* Cu8Mg4Ge4NTe15 [Cm, no. 8]: HSEsol calculated band gap 0.00 eV
* Ba2Mg3F10 [C2/m]: HSE06 calculated band gap 9.48 eV
* Hf3FeGe3 [C2/m]: r2SCAN calculated band gap 0.00 eV
* BaRhHf7O16 [P1, no. 1]: r2SCAN0 calculated band gap 4.27 eV
* scheelite scandium orthovanadate: an optimally tuned hybrid calculated band gap 4.16 eV; vs experimental value: ScVO4 (I41/amd): optical gap 3.49 eV (77 K, lowest band of the luminescence excitation spectrum)
* Cu2GaAlSe4 [I-4, no. 82]: HSE06 calculated band gap 1.83 eV; vs experimental value: CuAl0.5Ga0.5Se2 (alloy): band gap 2.21 eV (single crystal, 10 K, from A exciton series, wavelength-modulated reflectivity)
* Li3Rh2Bi2 [R3m, no. 160]: r2SCAN calculated band gap 0.00 eV
* Ruddlesden–Popper Ba3Sn2O7: DD-RSH-CAM with spin-orbit coupling calculated band gap 4.83 eV
* Sr2H3I [P-3m1]: r2SCAN+rVV10 calculated band gap 2.62 eV
* Sr2(O2)F2 [C2/m]: DD-RSH-CAM with spin-orbit coupling calculated band gap 8.06 eV
* Ga7AlP8 [F-43m]: HSE06 calculated band gap 2.25 eV
* Sc4C2S [Cmcm, no. 63]: r2SCAN+rVV10 calculated band gap 0.00 eV
* trizinc diarsenide (Zn3As2) [P42/nmc, no. 137]: HSE06 calculated band gap 0.61 eV; vs experimental value: Zn3As2 (tetragonal): band gap 0.93 eV (300 K)
* GdV2O4 [Pnma, no. 62]: HSE06 calculated band gap 1.62 eV
* MgSbF5 [C2/c]: G0W0 with spin-orbit coupling calculated band gap 8.05 eV
* GaAlN2 [P3m1, no. 156]: HSE06 calculated band gap 4.24 eV
* Ag16Cd7MoSi8O32 [P1, no. 1]: HSE06 calculated band gap 0.83 eV
* LiAuS [Fddd, no. 70]: DD-r2SCANH with spin-orbit coupling calculated band gap 2.15 eV
* lithium zirconium oxide (Li2ZrO3) [C2/m, no. 12]: HSE06 calculated band gap 5.78 eV; vs experimental value: Li2ZrO3 (C2/c): smallest direct gap 5.5 eV (powder, UV-vis diffuse reflectance)
* Dy3GaO6 [Cmc21, no. 36]: HSE06 (remark: 4f levels left out) calculated band gap 5.33 eV
* CdZn3S4 [P-43m]: HSE06 calculated band gap 2.95 eV; vs experimental value: Cd0.25Zn0.75S (alloy, P63mc): band gap 3.2 eV (film, optical absorption)
* Bi2Zr4O11 [C2/c, no. 15]: an optimally tuned hybrid with spin-orbit coupling calculated band gap 4.51 eV
* NiGa5 [I4/mcm]: PBEsol calculated band gap 0.00 eV
* La2BeGa2O7 [P-421m, no. 113]: HSE06 calculated band gap 5.53 eV